Simulation summary

Calculations on orthorhombic LaScInN3 (space group Imm2, #44) with r²SCAN (remark: without LO-TO splitting) yield an ω_max(Γ) of 505 cm^-1.
Calculations on Ba2CdO3 (space group Immm) with MACE-MPA-0 (machine-learned potential) (remark: without LO-TO splitting) yield an ω_max(Γ) of 454 cm^-1.
Calculations on monoclinic ordered Zr0.5Ti0.5Se2 (space group P2/m, #10) (-2% uniaxial strain along [010]) with HSE06+D3(BJ) (remark: without LO-TO splitting) yield an ω_max(Γ) of 317 cm^-1.
With MACE-MPA-0 (machine-learned potential), we obtain for HfV3CN2 (space group Imm2) (remark: without LO-TO splitting) an ω_max(Γ) of 702 cm^-1.
With PBEsol, we obtain for tetragonal Mn2CoGa (space group P4mm, #99) (on the lattice of Mn2CoAl) (remark: doubtful; without LO-TO splitting) an ω_max(Γ) of 281 cm^-1.
With HSE06, we obtain for alpha-SnS (space group Pnma) (+1.5% biaxial strain in the (001) plane) (remark: without LO-TO splitting) an ω_max(Γ) of 300 cm^-1.
Calculations on LaRh2Si2N (space group I4/mmm) with r²SCAN (remark: without LO-TO splitting) yield an ω_max(Γ) of 968 cm^-1.
Calculations on rhombohedral Cu2TeBr6 (space group R-3, #148) with HSE06+D3 (remark: without LO-TO splitting) yield an ω_max(Γ) of 192 cm^-1.
Calculations on OII-HfO2 (-3% uniaxial strain along [010], other dimensions held) with r²SCAN (remark: without LO-TO splitting) yield an ω_max(Γ) of 728 cm^-1. As measured, unstrained HfO2 (P21/c) has a highest zone-centre phonon of 773 cm⁻¹ (Raman scattering).
With PBEsol, we obtain for monoclinic Ga4N3P (space group Pm, #6) (remark: without LO-TO splitting) an ω_max(Γ) of 619 cm^-1.
Calculations on hexagonal Ta5VN6 (space group P-6, #174) with PET-OMAD-S (machine-learned potential) (remark: without LO-TO splitting) yield an ω_max(Γ) of 727 cm^-1.
With r²SCAN, we obtain for orthorhombic Cu2PtNi (space group Pmmm, #47) (remark: without LO-TO splitting) an ω_max(Γ) of 254 cm^-1.
Calculations on SnGe6Si (space group P3m1) with PET-OMat-S (machine-learned potential) (remark: without LO-TO splitting) yield an ω_max(Γ) of 348 cm^-1.
With PBEsol, we obtain for tetragonal ZnAg2SiTe4 (space group I-42m, #121) (remark: without LO-TO splitting) an ω_max(Γ) of 339 cm^-1.
Calculations on CsLiMnTe2 (space group I-4m2) (+0.8% biaxial strain in the (001) plane) with SevenNet-0 (machine-learned potential) (remark: not the ground state; without LO-TO splitting) yield an ω_max(Γ) of 257 cm^-1.
Calculations on In3GaP3As (space group Pmm2) with r²SCAN (remark: without LO-TO splitting) yield an ω_max(Γ) of 345 cm^-1.
Calculations on FrCsPb2F6 (space group Fm-3m) with B3LYP (remark: without LO-TO splitting) yield an ω_max(Γ) of 404 cm^-1.
Calculations on trigonal TaVSiC3 (space group P3m1, #156) with PBEsol (remark: without LO-TO splitting) yield an ω_max(Γ) of 752 cm^-1.
Calculations on rhombohedral Ni2PtAg3Bi6 (space group R-3, #148) (+0.5% biaxial strain in the (0001) plane) with PBEsol (remark: without LO-TO splitting) yield an ω_max(Γ) of 178 cm^-1.
With r²SCAN, we obtain for rhombohedral In4AlN2P3 (space group R3m, #160) (remark: without LO-TO splitting) an ω_max(Γ) of 698 cm^-1.
With PET-OMAD-S (machine-learned potential), we obtain for WNi4 (space group I4/m) (+2.4% uniaxial strain along [110], other dimensions held) (remark: without LO-TO splitting) an ω_max(Γ) of 248 cm^-1.
Calculations on pyrite-type PtP2 (space group Pa-3, #205) with PBEsol (remark: without LO-TO splitting) yield an ω_max(Γ) of 493 cm^-1.
Calculations on tetragonal BaAgGe3 (space group I4mm, #107) with PBEsol (remark: without LO-TO splitting) yield an ω_max(Γ) of 202 cm^-1.
With SevenNet-l3i5 (machine-learned potential), we obtain for ScIn3AlN5 (space group R3m) (remark: without LO-TO splitting) an ω_max(Γ) of 703 cm^-1.
With r²SCAN, we obtain for B1 ZnS (remark: doubtful; without LO-TO splitting) an ω_max(Γ) of 83 cm^-1. Experiment gives ZnS (F-43m) a highest zone-centre phonon of 277 cm⁻¹ (Raman scattering at room temperature).
Calculations on tetragonal Al2SnSe (space group I-42d, #122) (+3% biaxial strain in the (110) plane, other dimensions held) with r²SCAN (remark: without LO-TO splitting) yield an ω_max(Γ) of 332 cm^-1.
Calculations on ε-Co3N (+0.75% uniaxial strain along [0001]) with r²SCAN (remark: without LO-TO splitting) yield an ω_max(Γ) of 551 cm^-1.
With PBEsol, we obtain for cubic LiTiPtIn (space group F-43m, #216) (remark: without LO-TO splitting) an ω_max(Γ) of 393 cm^-1.
Calculations on Al3Ga2PAs4 (space group Imm2) (at 2 GPa) with r²SCAN (remark: without LO-TO splitting) yield an ω_max(Γ) of 436 cm^-1.
Calculations on rhombohedral ordered In0.25Al0.75P0.25Sb0.75 (space group R3m, #160) (on the lattice of GaAl3PSb3) with PBEsol (remark: without LO-TO splitting) yield an ω_max(Γ) of 438 cm^-1.
With PBEsol, we obtain for cubic NbLiCu4 (space group F-43m, #216) (remark: without LO-TO splitting) an ω_max(Γ) of 373 cm^-1.
Calculations on orthorhombic Au3Ag4 (space group Immm, #71) with EAM (force field) (remark: without LO-TO splitting) yield an ω_max(Γ) of 163 cm^-1.